{"formula": "ordered BaZr₀.₇₅Ti₀.₂₅O₃", "sg": "P4/mmm, #123", "xc": "r²SCAN", "electronic permittivity by r2SCAN": 4.80}
{"formula": "AgMg2AlS4", "sg": "I-42m", "xc": "r²SCAN", "electronic permittivity by r2SCAN": 4.44}
{"formula": "LiVO3", "sg": "R3c", "xc": "r²SCAN", "electronic permittivity by r2SCAN": 5.44}
{"formula": "HgBeTe2", "sg": "I-42d", "xc": "r²SCAN", "electronic permittivity by r2SCAN": 9.48}
{"formula": "NiAs-type MgS", "sg": "P6₃/mmc, #194", "measured": "MgS (rock-salt, Fm-3m): electronic permittivity 5.11", "xc": "r²SCAN", "electronic permittivity by r2SCAN": 4.94}
{"formula": "CsGa3Se5", "sg": "P21/c", "xc": "r²SCAN", "electronic permittivity by r2SCAN": 5.12}
{"formula": "zinc-blende AlP", "sg": "F4̄3m, #216", "measured": "electronic permittivity 7.54", "xc": "r²SCAN", "electronic permittivity by r2SCAN": 7.33}
{"formula": "Na2SbAsSeS3", "sg": "P1", "xc": "r²SCAN", "electronic permittivity by r2SCAN": 7.06}